Computed values

According to BEEF-vdW, a two-dimensional crystal of monoclinic Sn2HfS4Se2 [C2/m] (1L) has an electron band mass of 0.66 m_0.
According to GGA-PBEsol, an antimony-for-phosphorus substitution in monoclinic AgCsPSe3 [P21/c] (1 out of 4) has a theoretical max. energy gap near EF of 1.045 eV and a theoretical ε(lowest unoccupied) − ε(highest occupied) of 1.045 eV. Measurements on undoped AgCsPSe3 (P21/c) find a band gap of 2.55 eV (powder, 295 K, diffuse reflectance).
At the r²SCAN level, monoclinic Sn2Mg8Se5STe4 [Pm] (remark: doubtful) shows an electron band mass of 0.27 m_0.
According to r²SCAN+D3(BJ), the (110) surface of tetragonal CuGeP2 [I-42d] (7.5 Å thick layer) has a D(E) averaged from about 0.2 eV below to about 0.2 eV above EF of 0.315 states/eV per atom.
At the r²SCAN level, a neutral Zn vacancy in BeZnS2 [I-42d] (32-atom cell) shows a theoretical max. energy gap near EF of 2.771 eV and a theoretical ε(lowest unoccupied) − ε(highest occupied) of 0.000 eV.
At the r²SCAN+SOC level, a chromium-for-magnesium substitution in hexagonal magnesium diboride (1 out of 8) shows a D(E) averaged from about 0.4 eV below to about 0.4 eV above EF of 0.200 states/eV per atom, a net μ_spin per cell of 2.829 μB, a largest atomic spin magnetic moment of 2.707 μB and a maximum absolute site-resolved orbital moment m_orb of 0.010 μB.
According to PET-MAD-S 1.6 (machine-learned potential), tetragonal Ga2AgPt3 [P4/mmm] has a softest optical mode frequency at q = 0 (negative if unstable) of 33.03 1/cm.
At the HSE level, triclinic Ga4Al2P5As [P1] shows an average bond length from Al to its 4 closest atoms of 2.386 Å.
At the MACE-MPA-0 (machine-learned potential) level, the (010) surface of HfZr3N2 [Amm2] (3.8 Å film) shows a surface formation energy of 1.87 J m-2.
According to GGA-PBEsol, the (010) surface of Lu3Ru2Ge3 [Cmcm] (10.5 Å film) has a surface formation energy of 1.24 J m-2.
According to AM05, a manganese-for-vanadium substitution in trigonal VNbP [P31m] (1 out of 9) has a D(E) averaged from about 0.4 eV below to about 0.4 eV above EF of 0.611 states/eV per atom.
At the PET-OMat-S+D3(BJ) (machine-learned potential) level, Mo4S6TeSe [P1] shows a G_VRH of 36.07 GPa, an isotropic Young's modulus in the Voigt–Reuss–Hill (VRH) scheme of 88.76 GPa, an ω_max(Γ) of the simulation cell of 440.7 1/cm, an enthalpy of mixing ΔH_mix from the Cm end members Mo2S3Te and Mo2S3Se of -0.563 meV per atom and a Poisson's ratio νH in the Hill approximation of 0.230.
At the MACE-MPA-0 (machine-learned potential) level, tetragonal Al2RhRu2Ta [P4mm] shows a volume of 14.5 Å³ per atom.
At the PET-OMat-S (machine-learned potential) level, an antimony-for-selenium substitution in monoclinic NbAgCs2Se4 [C2/c] (1 out of 16) shows a substitution energy E_sub of 2.32 eV.
According to MACE-MPA-0 (machine-learned potential), the (10-11) surface of Co2Cu2Al [R-3m] (6.6 Å film) has a surface formation energy of 1.56 J m-2.
According to r²SCAN+SOC, RhPt2Al4 [C2/m] has a volume of 15.0 Å³ per atom.
According to BEEF-vdW, the (010) surface of MgCdS2 [Pmc21] (7.0 Å film) has an electron affinity χ of 4.14 eV.
At the MACE-MPA-0 (machine-learned potential) level, the (001) surface of monoclinic Mo8WTa2 [C2/m] (20.5 Å thick layer) shows a surface formation energy of 3.37 J m-2.
At the HSE level, a neutral niobium-on-molybdenum antisite defect in orthorhombic Mo2NbSi6 [C222] (36-atom supercell, elemental reference states) (remark: doubtful: it includes the strain energy of another functional's geometry) shows an E_f of -0.39 eV.
According to PET-MAD-S 1.6 (machine-learned potential), hexagonal GaRhLa [P-62m] has a volume of 20.6 Å³ per atom.
At the r²SCAN level, Li substituting for Al (next to 1 C and 3 N) in Al8C3N4 [R-3m] (1 in 24) shows a substitution energy E_sub of 3.15 eV.
According to MS0, the (001) surface of tetragonal VBa2O4 [I4/mmm] (13.3 Å thick layer) has a magnetic moment of 0.14 Bohr magnetons per atom.
According to r²SCAN, a zirconium-for-titanium substitution in tetragonal Ga2Nb2Ti [P4/mbm] (1 out of 6) has a D(E) averaged from about 0.4 eV below to about 0.4 eV above EF of 0.703 states/eV per atom.
At the mTASK level, the (11-20) surface of trigonal TlRuTeO6 [P312] (7.9 Å thick layer) shows a D(E) averaged from about 0.2 eV below to about 0.2 eV above EF of 0.248 states/eV per atom, a spin polarization near EF of 10.34 % and a largest atomic spin magnetic moment of 1.883 μB.